First-principles data

NiPt (P-6m2) was studied in DFT-PBE, where its magnetization M equals 0.53 μB per atom. Experiment gives NiPt (disordered, Fm-3m) a saturation moment per atom of 0.25 μB (disordered, vibrating sample magnetometer).
Cu3In (Pm-3m) was studied in DFT (r2SCAN), where its volume equals 13.9 Å³/atom.
Within DFT (LDA), Pt3Pd4NiSi8 (Pm) (+3% uniaxial strain along [100]) is found to have a d_max from Pt to its first coordination shell of 2.925 Å and a mean strain normal to the load axis of -0.975 %.
Li2ZrF6 (P-31m) (+1% biaxial strain in the (0001) plane) was studied in DFT (LDA) (remark: doubtful), where its electron effective mass m* equals 4.31 m_0.
Within PET-MAD-S 1.6 (machine-learned potential), D022 TiAl3 is found to have a volume of 15.6 Å³/atom.
Within HSE06@PBE, PbZnSSe (P3m1) (-1.5% uniaxial strain along [0001]) is found to have a calculated energy band gap of 0.69 eV.
Ba2SrPbO (P4/mmm) was studied in DFT-PBE (remark: without LO-TO splitting), where its highest optical phonon frequency at Γ equals 189 cm^-1.
Ta2O5 (Pmmn) was studied in HSE06@PBE, where its calculated minimum direct energy gap equals 4.680 eV. In experiments on Ta2O5 (Amm2), the band gap is 4.0 eV (powder, diffuse reflectance).
Within DFT (r2SCAN), Ti2GaP3 (P-6m2) is found to have a calculated energy band gap of 0.00 eV.
LaYIn2O6 (P3m1) was studied in DFT-PBEsol, where its electron effective mass m* equals 0.32 m_0.
HfZr2VN4 (P4mm) was studied in MACE-MPA-0 (machine-learned potential), where its volume equals 11.5 Å³/atom.
Within DFT-PBEsol, θ-Al2O3 (C2/m) (+1% uniaxial strain along [001]) is found to have a hole effective mass mh* harmonically averaged over directions of 4.104 m_0, a strain energy Es of 0.748 meV/atom and a longitudinal stress in uniaxial tension (+) or compression (−) of 2.714 GPa.